ordered Ta$_{0.625}$Nb$_{0.375}$N in No. 38 | GGA-PBEsol | bulk modulus B 356 GPa
AgAlSeSO$_{8}$ in No. 12, C2/m order with 100% unlike pairs | GGA-PBEsol | CBM effective mass 0.60 m_e
RaP$_{2}$O$_{6}$ in No. 162, on the lattice of RaAs2O6 | GGA-PBEsol | theoretical E$_{gap}$ 3.32 eV
Ir$_{2}$Rh$_{4}$Al$_{3}$Cd$_{3}$ in No. 47 | GGA-PBEsol (remark: without LO-TO splitting) | top zone-centre optical mode 358 1/cm
Ag$_{3}$In in No. 139, +0.8% uniaxial strain along [001] | GGA-PBEsol | mean atomic volume 17.7 Å^3/atom [expt.: unstrained Ag3In (Pm-3m): volume = 17.79 Å³/atom (diffraction)]
CoB in No. 194 | GGA-PBEsol | density of electronic states g(E) within roughly 0.2 eV on either side of the Fermi level 0.196 states/eV per atom | avg. Fermi velocity v$_{F}$ 5.336 10⁵ m/s
SnCd$_{3}$SeTe$_{3}$ in No. 160 | r²SCAN | mean atomic volume 36.1 Å^3/atom
Cd3SnS3Te in Amm2 | OFR2 | density of electronic states g(E) within roughly 0.2 eV on either side of the Fermi level 0.132 states/eV per atom
W$_{3}$Pd$_{2}$ in No. 139, +2% biaxial strain in the (110) plane | EAM (force field) | mean atomic volume 16.9 Å^3/atom
ordered In$_{0.2}$Sc$_{0.8}$N in No. 87, +1.5% biaxial strain in the (001) plane | PET-OMat-S (machine-learned potential) | strain energy 5.721 meV per atom | average in-plane stress (tensile positive) 4.990 GPa
Mg$_{2}$AlO$_{4}$ in No. 139 | GGA-PBEsol | mean atomic volume 9.9 Å^3/atom
Sc3TiO in Pm-3m | PBEsol+DMFT (remark: not the ground state) | largest local d moment surviving at long times in the paramagnet 1.064 μB | maximum instantaneous local moment of a d shell 1.921 μB | QP mass enhancement 1.503
CrRh$_{2}$S$_{4}$ in No. 227 | r²SCAN | density of electronic states g(E) within roughly 0.4 eV on either side of the Fermi level 0.600 states/eV per atom | maximum site-projected spin moment 3.497 μB
Mo$_{3}$B$_{4}$ in No. 71, on the lattice of Cr3B4 | r²SCAN-L | density of electronic states g(E) within roughly 0.2 eV on either side of the Fermi level 0.339 states/eV per atom
NbRh$_{2}$Al$_{6}$ in No. 69 | GGA-PBEsol | volumetric mass density 5.778 g/cm^3 | ⟨d$_{NN}$⟩ 2.587 Å | length of lattice vector a 4.488 Å | b lattice parameter 8.700 Å | cell parameter along the c axis 13.56 Å | avg. NN distance at the Rh site (14 neighbors) 2.836 Å
InGa5Te3Se3 in Cm | r²SCAN+D3(BJ) | mean atomic volume 28.6 Å^3/atom
ordered Hf$_{0.5}$Ti$_{0.5}$O$_{2}$ in No. 6 | TASK (remark: doubtful) | CBM effective mass 2.77 m_e
PbMnCdF$_{6}$ in No. 149 | PBEsol+U | harmonic mean of the directional hole effective masses 2.198 m_e | maximum site-projected spin moment 4.665 μB
MgIr$_{2}$Sn$_{2}$ in No. 129 | HSE | mean atomic volume 20.2 Å^3/atom
Ba$_{2}$UMnS$_{6}$ in No. 225, +1.5% uniaxial strain along [110] | LDA+U | maximum site-projected spin moment 4.120 μB
Sn$_{3}$SeTe$_{2}$ in No. 139, on the lattice of Ge3SeTe2 | r²SCAN | power reflection coefficient at 589 nm 73.36 % | refractive index at 589 nm 3.348 | optical extinction coefficient at a wavelength of 589 nm 5.601 | refractive index at 193 nm 1.215 | optical extinction coefficient at a wavelength of 193 nm 2.007
C$_{6}$H$_{4}$ClBi$_{3}$ in No. 2 | HISS | theoretical min. direct gap 1.051 eV
Lu$_{3}$AlTe$_{6}$ in No. 148 | r²SCAN | CBM effective mass 0.51 m_e
Ba$_{2}$CdPBi in No. 36 | r²SCAN (remark: doubtful: this method may have relaxed the cell to another structure than the given one) | lowest photon energy hν with α ≥ 10 μm⁻¹ 1.694 eV | power reflection coefficient at 589 nm 40.39 % | refractive index at 589 nm 4.107 | optical extinction coefficient at a wavelength of 589 nm 1.216 | refractive index at 193 nm 1.164 | optical extinction coefficient at a wavelength of 193 nm 1.800